crystal & symmetry & case & theory & remark & result & lab value \\
\hline
tetragonal NaCuC$_{2}$ & #123 & - & MACE-MPA-0 (machine-learned potential) & - & volume per atom 17.7 A^3/atom & - \\
orthorhombic Mg$_{2}$GeZnO$_{4}$ & #25 & - & hybrid DFT (HSE06) & - & calculated smallest valence-to-conduction band gap at the same k-point 3.490 eV & - \\
Li6YLuAs4 & C2/m & +3% biaxial strain in the (100) plane, other dimensions held & DD-RSH-CAM+SOC & - & calculated electronic band gap 0.62 eV & - \\
cubic Sc$_{2}$ZnIn & #225 & - & HISS & - & lowest q = 0 optical phonon frequency ν$_{opt}$ (minus sign if imaginary) 137.0 1/cm & - \\
delafossite CuFeO2 & R-3m & - & DFT-PBEsol & doubtful: it relaxed to a cell whose proportions differ from the given one's by over 8% & mean density of states in a window of roughly ±0.2 eV centred on E$_{F}$ 0.776 states/eV per atom; ⟨v$_{F}$⟩ 1.004 10⁵ m/s; spin polarization near the Fermi level -96.67 %; highest spin moment of any atom 0.950 μ_B & ordered moment 4.4 μB (for Fe, by neutron diffraction) \\
trigonal MgHgZn$_{2}$Te$_{4}$ & #156 & -1% biaxial strain in the (0001) plane & DFT (r2SCAN) & - & calculated electronic band gap 0.91 eV & - \\
tetradymite Bi$_{2}$Te$_{2}$S & - & - & r2SCAN+D3(BJ) & without LO-TO splitting & highest phonon wavenumber at q = 0 (without LO–TO splitting) 204 1/cm & - \\
Ca2ThTe4 & Cmmm & - & DFT-PBEsol & - & mean electronic dielectric constant ε$_{∞}$ 7.443; polarization-averaged long-wavelength refractive index 2.728 & - \\